GeSi2O6 [C2], +0.8% biaxial strain in the (100) plane; rigid-ion Morse (force field); volume: 13.9 Å³/atom
Al1 Au1 Hf1 [F4̄3m, no. 216]; r2SCAN; volume: 20.2 Å³/atom
Hg2SeTe [P3m1]; Stillinger-Weber (force field); volume: 30.8 Å³/atom
Cd6HgTe7 [R3m], +3% uniaxial strain along [0001]; Stillinger-Weber (force field); volume: 34.4 Å³/atom
Mo3 Ru1 Si8 [Cmmm, no. 65], +2% uniaxial strain along [010]; PBEsol; volume: 15.1 Å³/atom
WMoTe4 [P-6m2], +2% biaxial strain in the (0001) plane; rev-vdW-DF2; volume: 26.2 Å³/atom
La1 O3 Sc1 [C2/m, no. 12], -0.5% biaxial strain in the (100) plane; MACE-MPA-0 (machine-learned potential); volume: 16.5 Å³/atom; vs measured: unstrained La1 O3 Sc1 (Pnma): volume = 13.31 Å³/atom (diffraction)
As2 In7 P5 [R3m, no. 160]; GFN1-xTB (tight binding); volume: 27.0 Å³/atom